PBEsol+D3 predicts that the beta-silicon nitride (0001) surface (P6₃/m) (7.3 Å thick film) has an ionization potential of 5.73 eV.
HSE06@PBE predicts that a (001)-oriented surface of Li₄NH (lithium nitride hydride) (I4₁/a) (4.9 Å thick film) has an ionization potential of 3.34 eV.
PBEsol+D3(BJ) predicts that a two-dimensional (2D) nanosheet of α-stannous oxide (P4/nmm) (number of layers: 4) has an ionization potential of 4.13 eV. Experimentally, SnO (P4/nmm) has an ionisation energy of 4.65 eV (film, p-type, measured in air, photoelectron spectroscopy in air).
PBEsol predicts that a two-dimensional (2D) nanosheet of SnHfS₄ (C2/m) (number of layers: 2) has an ionization potential of 6.65 eV.
PBE gives the MnNa₂Cl₄ (010) surface (Pbam) (18.1 Å thick film) an ionization potential of 5.48 eV.
HSE06 predicts that a two-dimensional (2D) nanosheet of BiSbTe₃ (R3m) (number of layers: 3) (remark: doubtful) has an ionization potential of 4.96 eV.
rVV10 predicts that a two-dimensional (2D) nanosheet of ordered Sn₀.₂₅Ge₀.₇₅I₂ (R3̄m) (number of layers: 2) has an ionization potential of 5.85 eV.
LDA predicts that the (100) surface of HfO2 (P42/nmc) (9.0 Å film) has an ionization potential of 5.33 eV.
PBEsol predicts that a (112̄0)-oriented surface of MgSnN₂ (magnesium tin nitride) (R3m) (6.8 Å thick film) has an ionization potential of 5.12 eV.
HSE06@PBE predicts that a (001) surface slab of SiO₂ (silicon dioxide) (roughly 7 Å in thickness, outermost O sites occupied by Se) has an ionization potential of 7.18 eV.
r2SCAN+D3(BJ) predicts that a sheet of Al2TeSe (R3m) (2 layers) (remark: doubtful) has an ionization potential of 5.63 eV.
HSE06@PBE gives a (010)-oriented surface of Ta₂O₅ (tantalum(V) oxide) (Pmmn) (6.5 Å thick film) an ionization potential of 6.82 eV.
PBEsol gives the wurtzite cadmium(II) sulfide (112̄0) surface (6.3 Å thick film) an ionization potential of 6.13 eV. When CdS (P63mc) is measured, the ionisation energy is 7.26 eV (photoemission).
HSE06+D3(BJ) predicts that the (110) surface of zinc-blende InSb (F-43m) (9.3 Å film) has an ionization potential of 4.95 eV. In the lab, it shows an ionisation energy of 4.77 eV (single crystal, (110) face, photoelectric threshold).
r²SCAN predicts that a (110)-oriented surface of AlSb (aluminum antimonide) (F4̄3m) (4.4 Å thick film) has an ionization potential of 5.39 eV. When it is measured, the ionisation energy is 5.22 eV ((110) face).
PBE gives a (100)-oriented surface of CaMnO₃ (calcium manganate) (Pnma) (5.4 Å thick film) (remark: not the ground state) an ionization potential of 5.16 eV.
HSE06 predicts that a (100)-oriented surface of titania (anatase) (3.8 Å thick film) has an ionization potential of 8.54 eV. In experiments on TiO2 (anatase, I41/amd), the ionisation energy is 7.3 eV (valence band maximum relative to vacuum).
HSE06 gives a neutral Te vacancy (next to 3 Sb) in a sheet of SbInSeTe2 (35-atom cell) (remark: doubtful) an ionization potential of 4.81 eV.
PBEsol gives the BiCdS₂Cl (001) surface (Pnma) (18.8 Å thick film) an ionization potential of 5.05 eV.
PBEsol gives the ordered In₀.₅Ga₀.₅N (010) surface (Pmc2₁) (5.9 Å thick film) an ionization potential of 5.24 eV.
PBEsol gives the cubic aluminum nitride (110) surface (F4̄3m) (7.7 Å thick film) an ionization potential of 5.54 eV. As measured, AlN (P63mc) has an ionisation energy of 9.5 eV (air-exposed epitaxial film, unchanged after sputter and anneal, synchrotron ARUPS).
LDA gives a sheet of 3R-MoTe2 (R3m) (1 layer) an ionization potential of 5.10 eV. When MoTe2 (P63/mmc) is measured, the ionisation energy is 4.9 eV ((0001) face, photoemission).
HSE06@PBE predicts that the orthorhombic zinc germanium nitride (100) surface (Pna2₁) (5.4 Å thick film) has an ionization potential of 6.63 eV.
HSE06@PBE predicts that a (100) surface slab of ordered Hg₀.₅Zn₀.₅F₂ (thickness ≈ 10 Å, indexed as {110} in the underlying tetragonal cell) has an ionization potential of 9.24 eV.
HSE06@PBE predicts that the gallium antimonide-I (110) surface (12.8 Å thick film) has an ionization potential of 4.72 eV. Experiment gives it an ionisation energy of 4.91 eV ((110) face).
PBE+rVV10L gives the (010) surface of PbSO3 (P21/m) (5.4 Å film) an ionization potential of 6.18 eV.
r²SCAN gives the ordered Mg₀.₈Zn₀.₂O (010) surface (Immm) (6.3 Å thick film) an ionization potential of 5.06 eV.
SCAN predicts that a (010)-oriented surface of YF₃ (yttrium trifluoride) (Pnma) (6.9 Å thick film) has an ionization potential of 9.61 eV.
PBE predicts that the monoclinic GaInO₃ (100) surface (6.5 Å thick film) has an ionization potential of 6.74 eV.
PBE+D4 predicts that a (001)-oriented surface of Na₂S (disodium sulfide) (Pnma) (12.5 Å thick film) has an ionization potential of 3.90 eV.
HSE06 predicts that a two-dimensional (2D) nanosheet of BP (boron phosphide) has an ionization potential of 5.41 eV.
WC gives the (010) surface of Al2GeSiO7 (Cm) (11.8 Å film) an ionization potential of 7.06 eV.